DFT results

At the SevenNet-0 (machine-learned potential) level, AlYN2 (P3m1, No. 156) shows a cell volume per atom of 14.8 Å3/atom.
At the DFT-PBEsol level, Pb3SnZr2O9 (Cmmm) shows a cell volume per atom of 14.0 Å3/atom.
According to DFT-PBEsol, CuFe (P4/mmm, No. 123) has a cell volume per atom of 11.3 Å3/atom.
According to PET-OMAD-S (machine-learned potential), GaIn2P3 (Imm2, No. 44) has a cell volume per atom of 23.5 Å3/atom.
At the MACE-MPA-0 (machine-learned potential) level, zinc-blende GaAs (F-43m) shows a cell volume per atom of 23.6 Å3/atom. In experiments on it, the volume is 22.59 Å³/atom (diffraction).
According to DFT-PBEsol, In3Mg (Pm-3m, No. 221) has a cell volume per atom of 23.7 Å3/atom.
According to DFT (r2SCAN), LaZn3Si2 (P6/mmm) (started as P63/m) has a cell volume per atom of 18.1 Å3/atom.
At the SevenNet-0 (machine-learned potential) level, AlPtCo (F-43m, No. 216) shows a cell volume per atom of 16.9 Å3/atom.